Simulation summary

* PH3BrCl3 [P1], no spin: r2SCAN+D4 calculated band gap 2.77 eV
* beryllium polyphosphate [No. 192]: r2SCAN+rVV10 volume 17.9 Å³/atom; vs experiment: BeP2O6 (P21/c): volume 11.51 Å³/atom (diffraction)
* CrVTe₂I [No. 62]: r2SCAN+rVV10 density 6.09 g/cm³, cohesive energy 3.61 eV/atom
* Gd4Mg5Ag7 [P-43m]: PBE volume 22.4 Å³/atom
* Co15Ni8B6 [Fm-3m]: r²SCAN density 8.45 g/cm³, energy above competing phases 31 meV/atom, cohesive energy 5.14 eV/atom, states at Fermi level 0.51 per eV per atom
* Ni4Al4SnSi [P3m1]: PBE density 5.70 g/cm³, cohesive energy 4.55 eV/atom, states at Fermi level 0.22 per eV per atom
* SrPb₃Mn₄O₄(BO₃)₄ [No. 6]: r2SCAN+U shear modulus 43 GPa, Young's modulus 111 GPa
* Li3Mn2GeP [P4mm]: r²SCAN net moment 0.00 μB/atom
* Ta₃VMo₂Os₂ [No. 160]: r²SCAN density 15.44 g/cm³, energy above competing phases 34 meV/atom, cohesive energy 7.40 eV/atom, states at Fermi level 0.27 per eV per atom
* KLiZrF₆ [No. 163]: PBE calculated least direct gap 7.12 eV
* RbNa2AuS2 [C2/c]: HSE06 calculated least direct gap 3.60 eV, density 4.18 g/cm³
* Rb₂O₃(ClO₄) [No. 31]: r²SCAN volume 19.7 Å³/atom
* Fe3MoO6 [R3]: r2SCAN+U calculated band gap 1.52 eV
* chalcopyrite AISe [No. 122]: HSE06+D3 volume 26.9 Å³/atom; vs experiment: volume 27.00 Å³/atom (diffraction)
* Fe₂MnSb [No. 225]: r²SCAN energy of formation 0.17 eV/atom
* Rb2CuP3S9 [P-1]: HSEsol energy of formation -0.64 eV/atom